Mn6InSnC2 (P4/mmm) | rSCAN (remark: doubtful: it includes the strain energy of another functional's geometry) | formation energy per atom 0.0 eV atom⁻¹
BaSrRuPbO6 (I-4) | DFT (PBEsol) | DOS within ~0.2 eV of E_F 0.236 states/eV per atom | degree of spin polarisation around E_F 24.53 % | largest on-site spin moment 1.629 Bohr magnetons
Ti3CoSi3Ge (Pm) | PET-OMat-S (machine-learned potential) | volume 14 A^3/atom
germanium (No. 139), started as I4/mmm | DFT (r2SCAN) | volume 19 A^3/atom; vs measured: Ge (Fd-3m): volume 22.64 Å³/atom (298 K, diffraction)
Au3La (No. 123) | DFT (PBE) | formation energy per atom -0.5 eV atom⁻¹
zinc blende indium phosphide, -0.5% biaxial strain in the (001) plane | PBEsol+D3(BJ) (remark: without LO-TO splitting) | highest phonon wavenumber at q = 0 (without LO–TO splitting) 314 1/cm; vs measured: InP (F-43m): highest zone-centre phonon 304 cm⁻¹ (at room temperature, by Raman scattering, on a single crystal)
zinc blende SnGe | PBE+D3(BJ) | total energy with respect to the R3m structure -42.81 meV/atom
GeSi3C3Sn (No. 156), at 6 GPa | DFT (LDA) | volume 13 A^3/atom